Simulation summary

1. Ag2ZnSiO4 (space group Pc), +1% uniaxial strain along [001], other dimensions held: PBEsol (remark: without LO-TO splitting) top zone-centre optical mode 892 cm⁻¹
2. Zr2TeSe6 (space group C2/m): r2SCAN+rVV10 (remark: without LO-TO splitting) top zone-centre optical mode 246 cm⁻¹
3. CuO (cupric oxide) (space group P3m1): PET-MAD-S 1.6 (machine-learned potential) (remark: without LO-TO splitting) top zone-centre optical mode 449 cm⁻¹ [observed: CuO (monoclinic tenorite, C2/c): highest zone-centre phonon = 633.5 cm⁻¹ (powder, in situ Raman)]
4. La2InCd (space group P4/mmm): PBEsol (remark: without LO-TO splitting) top zone-centre optical mode 104 cm⁻¹
5. GeSnSTe (space group C2/m): SevenNet-l3i5 (machine-learned potential) (remark: without LO-TO splitting) top zone-centre optical mode 176 cm⁻¹
6. Tl3VSe4 (space group I-43m), (111) in-plane biaxial strain of +4.5%, no out-of-plane cell relaxation: PBEsol (remark: without LO-TO splitting) top zone-centre optical mode 367 cm⁻¹ [observed: unstrained Tl3VSe4 (I-43m): highest zone-centre phonon = 366 cm⁻¹ (at 300 K, by Raman spectroscopy)]
7. L21 TaRu2Al: BEEF-vdW (remark: without LO-TO splitting) top zone-centre optical mode 296 cm⁻¹
8. LaCu2Sn3 (space group P6/mmm): PBEsol (remark: without LO-TO splitting) top zone-centre optical mode 200 cm⁻¹